Relaxed structures from a DFT study of Pt on Al's site in AlSb (F-43m)

They can include metastable forms and reference structures, such as a clean host or a free molecule. Learned potentials proposed many of the starting structures, and made any amorphous part.

A periodic cell (Al26PtSb27, charge -1, net moment 2 μB), relaxed in DD-RSH-CAM:
54
Lattice="9.2372 0 -9.2372 0 9.2372 -9.2372 9.2372 9.2372 0" pbc="T T T"
Al 12.307 12.273 -18.416
Sb 17.002 17.033 -17.008
Sb 10.827 10.684 -16.876
Sb 13.866 13.873 -16.943
Al 9.217 6.212 -15.422
Al 9.292 12.273 -15.396
Al 15.394 12.331 -15.394
Al 12.322 15.391 -15.391
Sb 13.856 10.798 -13.855
Sb 16.944 13.871 -13.864
Sb 13.865 16.939 -13.85
Sb 10.787 7.684 -13.838
Sb 7.706 10.784 -13.844
Sb 10.771 13.874 -13.845
Al 6.162 6.149 -12.312
Al 9.243 9.231 -12.31
Al 6.169 12.322 -12.3
Al 12.316 12.33 -12.317
Al 18.426 12.268 -12.308
Sb 10.765 4.551 -10.764
Sb 7.708 7.686 -10.765
Sb 13.837 7.682 -10.786
Sb 16.886 10.665 -10.831
Sb 4.621 10.784 -10.766
Sb 10.776 10.788 -10.771
Sb 7.699 13.888 -10.776
Sb 13.847 13.87 -10.765
Sb 10.701 17.032 -10.716
Al 3.047 6.212 -9.255
Al 15.409 12.269 -9.284
Pt 9.243 0.168 -9.233
Al 9.238 6.116 -9.236
Al 15.422 6.209 -9.217
Al 6.16 9.232 -9.232
Al 12.314 9.231 -9.238
Al 9.236 12.34 -9.238
Sb 7.712 4.551 -7.707
Sb 4.634 7.683 -7.687
Sb 10.769 7.681 -7.705
Sb 7.699 10.79 -7.702
Sb 13.849 10.786 -7.702
Sb 10.772 13.887 -7.699
Al 6.177 0.013 -6.173
Al 6.177 6.114 -6.179
Al 9.231 9.229 -6.165
Al 12.304 12.328 -6.17
Al 3.122 9.225 -6.114
Sb 4.619 4.604 -4.615
Sb 7.686 7.682 -4.637
Sb 10.769 10.783 -4.631
Al 3.062 0.012 -3.065
Al 3.057 6.115 -3.058
Al 9.258 6.207 -3.056
Al 6.111 9.218 -3.126

A periodic cell (Al26PtSb27, net moment 3 μB), relaxed in DD-RSH-CAM:
54
Lattice="9.2372 0 -9.2372 0 9.2372 -9.2372 9.2372 9.2372 0" pbc="T T T"
Sb 10.722 10.733 -16.991
Sb 13.841 13.839 -16.934
Sb 16.936 16.948 -16.936
Al 9.237 6.161 -15.388
Al 12.297 9.251 -15.415
Al 15.388 12.311 -15.389
Sb 10.774 7.708 -13.86
Sb 13.854 10.766 -13.858
Sb 10.775 13.839 -13.869
Sb 13.854 16.912 -13.856
Sb 7.694 10.782 -13.841
Sb 16.933 13.84 -13.844
Al 6.17 6.152 -12.306
Al 12.323 6.179 -12.317
Al 9.241 9.239 -12.311
Al 15.412 9.253 -12.298
Al 12.321 12.31 -12.324
Sb 10.785 4.631 -10.783
Sb 7.705 7.7 -10.769
Sb 13.862 7.71 -10.771
Sb 4.633 10.781 -10.78
Sb 10.778 10.786 -10.774
Sb 13.867 13.84 -10.78
Sb 7.703 13.868 -10.772
Sb 10.775 16.948 -10.773
Sb 16.983 10.742 -10.726
Al 6.172 3.069 -9.217
Al 3.087 6.161 -9.234
Al 9.238 6.151 -9.236
Al 15.39 6.159 -9.236
Al 6.164 9.239 -9.233
Al 12.314 9.239 -9.236
Al 9.238 12.323 -9.236
Pt 9.232 18.414 -9.241
Sb 7.692 4.631 -7.688
Sb 4.617 7.709 -7.699
Sb 10.768 7.702 -7.702
Sb 7.7 10.787 -7.696
Sb 13.844 10.784 -7.69
Sb 10.773 13.869 -7.7
Al 3.079 3.103 -6.157
Al 9.223 3.061 -6.175
Al 12.303 6.149 -6.168
Al 6.157 6.179 -6.15
Al 9.235 9.24 -6.159
Al 6.151 0.019 -6.147
Sb 4.62 4.639 -4.616
Sb 7.703 7.709 -4.609
Sb 10.782 10.784 -4.63
Al 3.088 0.02 -3.086
Al 0.017 3.067 -3.063
Al 6.162 3.1 -3.075
Al 9.241 6.16 -3.083
Al 3.063 3.063 -0.017

A periodic cell (Al26PtSb27, net moment 1 μB), relaxed in DD-RSH-CAM:
54
Lattice="9.2372 0 -9.2372 0 9.2372 -9.2372 9.2372 9.2372 0" pbc="T T T"
Al 12.304 12.304 -18.419
Sb 17.048 16.956 -17.054
Sb 10.818 10.709 -16.864
Sb 13.87 13.887 -16.929
Al 9.287 12.316 -15.389
Al 15.399 12.33 -15.397
Al 12.358 9.243 -15.346
Sb 7.717 10.785 -13.858
Sb 16.929 13.878 -13.858
Sb 13.859 16.968 -13.853
Sb 10.79 7.696 -13.84
Sb 13.863 10.809 -13.848
Sb 10.792 13.888 -13.84
Al 12.296 6.126 -12.301
Al 6.154 6.175 -12.315
Al 9.24 9.232 -12.313
Al 12.317 12.329 -12.307
Al 18.444 12.298 -12.304
Sb 10.763 4.58 -10.756
Sb 7.7 7.702 -10.771
Sb 13.841 7.69 -10.795
Sb 16.917 10.655 -10.819
Sb 4.603 10.779 -10.753
Sb 10.778 10.779 -10.776
Sb 7.68 13.829 -10.794
Sb 13.855 13.875 -10.773
Sb 10.634 16.952 -10.692
Al 15.424 12.286 -9.268
Pt 9.264 0.127 -9.218
Al 3.052 6.182 -9.211
Al 9.236 6.15 -9.237
Al 6.155 9.232 -9.233
Al 12.319 9.231 -9.242
Al 9.236 12.316 -9.238
Sb 7.717 4.582 -7.71
Sb 4.62 7.699 -7.688
Sb 10.774 7.702 -7.702
Sb 7.694 10.779 -7.697
Sb 13.863 10.779 -7.714
Sb 10.786 13.837 -7.687
Al 6.217 0.04 -6.208
Al 3.093 3.068 -6.151
Al 6.162 6.127 -6.186
Al 0.031 6.174 -6.166
Al 12.324 6.18 -6.155
Al 9.232 9.232 -6.16
Sb 4.617 4.615 -4.619
Sb 7.675 7.688 -4.646
Sb 10.762 10.784 -4.621
Al 6.138 3.055 -3.089
Al 9.196 6.161 -3.084
Al 6.12 9.227 -3.124
Al 3.021 0.039 -3.029
Al 6.173 6.173 -0.034
